Calculated properties

Q: What does r²SCAN+rVV10 give for TaIrRhNi (No. 47) (lattice parameters set to HfIrRhNi values)?
A: The magnetic moment per atom is 0.17 μB per atom.

Q: What does WC give for MnPtNi2 (C2/m)?
A: The magnetic moment per atom is 1.18 μB per atom.

Task: estimate the r2SCAN result for PbRuTeO₆ (No. 149) (under an applied pressure of 5 GPa).
Answer: magnetic moment per atom 0.22 μB per atom

Q: What does HSE12s give for Cu3Au-type MnNi₃ (-2% strain applied along the [110] axis)?
A: The magnetic moment per atom is 1.79 μB per atom.
Experimentally, unstrained MnNi3 (Cu3Au type, Pm-3m) has a saturation moment per atom of 1.1 μB (0 K, ordered state).

Q: What does WC give for Er₂ScInO (No. 123)?
A: The magnetic moment per atom is 0.90 μB per atom.

Task: estimate the HSE06 result for cubic antiperovskite Mn₃CuN (remark: not the ground state).
Answer: magnetic moment per atom 2.24 μB per atom

Q: What does PBEsol give for Co₂CuAl₃ (No. 12)?
A: The magnetic moment per atom is 0.06 μB per atom.

Q: What does LDA give for inverse Heusler Mn₂FeGa (No. 216) (-3% (001) biaxial strain) (remark: doubtful)?
A: The magnetic moment per atom is 0.26 μB per atom.
Experimentally, unstrained Mn2FeGa (tetragonal Heusler (D0_22-type), I4/mmm) has a saturation moment per atom of 0.1775 μB (5 K, magnetometry).

Task: estimate the HSE12s result for Y₂VCu₃ (No. 166) (lattice parameters set to Y₂VIr₃ values).
Answer: magnetic moment per atom 0.66 μB per atom

Task: estimate the r2SCAN result for Co2Fe3 (C2/m) (-1.2% biaxial strain in the (001) plane).
Answer: magnetic moment per atom 2.39 μB per atom

Task: estimate the optPBE-vdW result for RhNiCu2 (Pmm2).
Answer: magnetic moment per atom 0.26 μB per atom

Q: What does LDA give for TiNiCo₄ (No. 216)?
A: The magnetic moment per atom is 0.82 μB per atom.

Q: What does r²SCAN+D3(BJ) give for Al₃VO₄Cl₄ (No. 42)?
A: The magnetic moment per atom is 0.17 μB per atom.

Task: estimate the PBEsol result for Mn₂FeAl₃ (No. 123) (sheared by +6.75% between the [001] and [110] axes).
Answer: magnetic moment per atom 0.69 μB per atom

Task: estimate the r²SCAN+D3(BJ) result for Ba₂SrRuO₆ (No. 87) (-0.5% (001) biaxial strain) (remark: not the ground state).
Answer: magnetic moment per atom 0.20 μB per atom

Q: What does PBEsol give for CrWCl₂F₄ (No. 12)?
A: The magnetic moment per atom is 0.21 μB per atom.

Q: What does SCAN give for RbFeF6 (R-3m)?
A: The magnetic moment per atom is 0.38 μB per atom.

Task: estimate the PBEsol result for Ti₃AuN (No. 221) (+1% (001) biaxial strain).
Answer: magnetic moment per atom 0.13 μB per atom

Task: estimate the PBEsol+SOC result for Hf₃V₂In (No. 65).
Answer: magnetic moment per atom 0.73 μB per atom

Task: estimate the WC result for cubic BaFeO₃ (No. 221) (under an applied pressure of 3 GPa).
Answer: magnetic moment per atom 0.70 μB per atom
Experiment gives BaFeO3 (cubic perovskite, Pm-3m) at ambient pressure a saturation moment per atom of 0.7 μB (powder, in a saturating field, magnetisation).

Task: estimate the PBEsol result for Sr2Fe2OS2H2 (I4/mmm) (on the lattice of Sr2Fe2OS2F2).
Answer: magnetic moment per atom 0.77 μB per atom

Q: What does N12 give for MnHg₃Se₄ (No. 111)?
A: The magnetic moment per atom is 0.00 μB per atom.

Task: estimate the BLYP result for D019 Fe₃Sn (No. 194) (ε = +1% along [1-100], all other strain components zero).
Answer: magnetic moment per atom 1.79 μB per atom
In the lab, Fe3Sn (P63/mmc) shows a net moment of 1.7 μB/atom (at 2 K, by SQUID magnetometry, on a single crystal).

Q: What does LDA give for B19 TiAu martensite (-1% (100) biaxial strain)?
A: The magnetic moment per atom is 0.06 μB per atom.

Task: estimate the PBEsol result for ScMnAu4 (P4/mmm).
Answer: magnetic moment per atom 0.63 μB per atom

Task: estimate the HSE12s result for LiIn₃Mn₄Sn₄ (No. 107).
Answer: magnetic moment per atom 1.44 μB per atom

Q: What does r2SCAN give for Y₂TiNbSi₂ (No. 115) (remark: doubtful: two programs disagree under PBEsol)?
A: The magnetic moment per atom is 0.12 μB per atom.

Q: What does r2SCAN give for V₂Pd₅Rh (No. 139) (remark: doubtful)?
A: The magnetic moment per atom is 0.22 μB per atom.

Task: estimate the r2SCAN result for Hf₂CrN₃ (No. 71) (+0.75% (001) biaxial strain).
Answer: magnetic moment per atom 0.43 μB per atom

Task: estimate the optB88-vdW result for ScTiCo₂ (No. 65).
Answer: magnetic moment per atom 0.25 μB per atom

Q: What does BLYP+SOC give for AlCo3Pt2 (P2/m) (on the lattice of FeCo3Pt2)?
A: The magnetic moment per atom is 0.61 μB per atom.

Q: What does r²SCAN+D3(BJ)-ATM give for La₆IrO₁₂ (No. 148) (+0.8% strain applied along the [0001] axis)?
A: The magnetic moment per atom is 0.16 μB per atom.